Simulation summary

Formula	Space group	Case	Theory	Remark	Result	measured
monoclinic Ca3Al2GaSi2TaO14	C2	-	SevenNet-0 (machine-learned potential)	-	formation energy -2.95 eV per atom	-
cubic MgCu4In	F-43m	-	WC	-	cell volume per atom 14.1 Å³/atom	-
monoclinic ordered Sc2Se1.5Te1.5	Cm	-	r2SCAN+D3(BJ)	-	calculated direct gap Eg,dir 0.571 eV	-
rhombohedral ordered ScTe0.5S0.5	R3m	+2% (11-20) biaxial strain	r²SCAN	-	cell length c 20.57 Å; calculated density 4.775 g/cc; average distance from each atom to its closest neighbor 2.689 Å; shortest bond length from S to its first coordination sphere 2.579 Å; largest S–ligand distance in the first coordination shell 2.674 Å; out-of-plane strain normal to (11-20) -1.211 %	-
Ca2BiSb2	Immm	+2.4% biaxial strain in the (100) plane	r²SCAN	without LO-TO splitting	maximum zone-center phonon frequency (no LO-TO splitting) 172 1/cm	-
tetragonal Sr2AgAl	P4/mmm	-	SG4	-	minimum optical phonon frequency ω_min at the Γ point (imaginary modes negative) 75.50 1/cm	-
Cd2Fe3Si	R-3m	-	LDA	-	net spin moment 0.87 μB per atom	-
monoclinic Bi2Se3 (bismuth selenide)	P2_1/m	-4.5% (100) biaxial strain	r2SCAN+SOC	-	cell volume per atom 31.2 Å³/atom	unstrained Bi2Se3 (R-3m): volume 28.38 Å³/atom (diffraction)
orthorhombic ScNi4Al	Cmmm	-	r²SCAN	-	calculated VBM–CBM gap 0.00 eV	-
tetragonal Zr2SiGeO8	I-4m2	+2% (110) biaxial strain	r²SCAN	-	minimum optical phonon frequency ω_min at the Γ point (imaginary modes negative) 134.5 1/cm; ⟨ε∞⟩ 4.053; directionally averaged long-wavelength refractive index 2.013	-
orthorhombic LuScInF7	Amm2	-	GGA-PBEsol	-	hole effective mass mh* harmonically averaged over directions 3.344 mₑ; Γ-point frequency of the computational cell's topmost phonon branch 520.5 1/cm	-
cubic K2NbSbO6	Fm-3m	-	PET-OMAD-S (machine-learned potential)	without LO-TO splitting	maximum zone-center phonon frequency (no LO-TO splitting) 831 1/cm	-